Calculations on beta-carborundum (ε = -2.4% along [110], all other strain components zero) with GW (G0W0 from PBE) yield a computed bandgap energy of 2.00 eV. As measured, unstrained SiC (3C, F-43m) has a band gap of 2.36 eV (approximate). Calculations on GaN2Sc (space group R-3m, no. 166) with LAK yield a computed bandgap energy of 2.12 eV. Calculations on AsNaZn (space group P4/nmm, no. 129) (-2.25% biaxial strain parallel to (001), zero out-of-plane strain) with PBEsol yield a computed bandgap energy of 0.49 eV. With LDA (VWN), we obtain for cubic barium difluoride (under 5 GPa pressure) a computed bandgap energy of 6.80 eV. Experimentally, BaF2 (Fm-3m) at ambient pressure has a band gap of 10.6 eV (probably a direct gap, at 298 K, by two-photon absorption). Calculations on zinc telluride (space group F-43m, no. 216) with PBE yield a computed bandgap energy of 1.12 eV. As measured, ZnTe (F-43m) has a band gap of 2.25 eV (zinc blende). Calculations on Ag3Cl4K (space group Pm-3m, no. 221) with PBE+D4 yield a computed bandgap energy of 1.12 eV. With LDA, we obtain for magnesium selenide (space group Cmc21, no. 36) a computed bandgap energy of 2.54 eV. Experiment gives MgSe (zincblende, F-43m) a band gap of 4.0 eV. With PBE, we obtain for C2HfNb (space group P-3m1, no. 164) (keeping the TaNbC2 lattice) a computed bandgap energy of 0.00 eV. With PBE0@PBE, we obtain for zinc-blende InP (space group F-43m) (-1% biaxial strain in the (001) plane) a computed bandgap energy of 2.00 eV. As measured, unstrained InP (F-43m) has a band gap of 1.34 eV (298 K). With PBEsol, we obtain for ZnGeO3 (space group R-3c) (remark: doubtful) a computed bandgap energy of 1.29 eV. With HSE06, we obtain for AlAsBN (space group R3m, no. 160) (uniaxial strain ∥ [0001]: -2%) a computed bandgap energy of 1.13 eV. With GW (G0W0 from PBEsol), we obtain for wurtzite boron nitride (applied [11-20]–[0001] shear of +0.75%) a computed bandgap energy of 6.72 eV. Measurements on unstrained BN (hexagonal, P63/mmc) find a band gap of 6.4 eV (approximate).